Hf₄NiZn (space group Cmmm, no. 65)
functional: r2SCAN
volumetric mass density: 12.46 g/cm³
average nearest-neighbor distance ⟨d_NN⟩: 2.833 angstrom
length of lattice vector a: 4.462 angstrom
unit-cell parameter b: 11.20 angstrom
c: 4.469 angstrom
average Ni-site bond length (12 nearest neighbors): 2.942 angstrom

NaRbSe (space group P4/nmm, no. 129)
functional: HSE06
volumetric mass density: 2.976 g/cm³
average nearest-neighbor distance ⟨d_NN⟩: 2.958 angstrom
length of lattice vector a: 5.010 angstrom
c: 8.334 angstrom
average Rb-site bond length (4 nearest neighbors): 3.345 angstrom

HfTiN (space group P4/nmm)
functional: r2SCAN
volumetric mass density: 9.746 g/cm³
average nearest-neighbor distance ⟨d_NN⟩: 2.129 angstrom
length of lattice vector a: 3.210 angstrom
c: 7.948 angstrom
avg. 1NN shell distance (Ti site): 2.086 angstrom

CaGeO₂S (space group P4mm, no. 99)
functional: r2SCAN
volumetric mass density: 3.965 g/cm³
average nearest-neighbor distance ⟨d_NN⟩: 2.058 angstrom
length of lattice vector a: 3.632 angstrom
c: 5.611 angstrom
average Ge-site bond length (4 nearest neighbors): 1.919 angstrom

CaNi2P2 (space group I4/mmm)
functional: PBEsol
volumetric mass density: 5.277 g/cm³
average nearest-neighbor distance ⟨d_NN⟩: 2.396 angstrom
length of lattice vector a: 3.860 angstrom
c: 9.267 angstrom
average Ca-site bond length (16 nearest neighbors): 2.989 angstrom
experiment: a = 3.916, c = 9.363 Å

CdF₆InMo (space group P312, no. 149)
functional: HSE06
volumetric mass density: 4.239 g/cm³
average nearest-neighbor distance ⟨d_NN⟩: 2.163 angstrom
length of lattice vector a: 5.855 angstrom
c: 5.769 angstrom
average Cd-site bond length (6 nearest neighbors): 2.255 angstrom

NSc (space group R3m, no. 160)
functional: r2SCAN
volumetric mass density: 3.404 g/cm³
average nearest-neighbor distance ⟨d_NN⟩: 2.098 angstrom
length of lattice vector a: 3.480 angstrom
c: 41.13 angstrom
average Sc-site bond length (4 nearest neighbors): 2.107 angstrom
experiment: NSc (phase not stated): density = 4.21 g/cm³ (theoretical density, cubic)

HfGeP (space group P4/nmm)
functional: r2SCAN
volumetric mass density: 8.929 g/cm³
average nearest-neighbor distance ⟨d_NN⟩: 2.627 angstrom
length of lattice vector a: 3.588 angstrom
c: 8.152 angstrom
average Hf-site bond length (9 nearest neighbors): 2.784 angstrom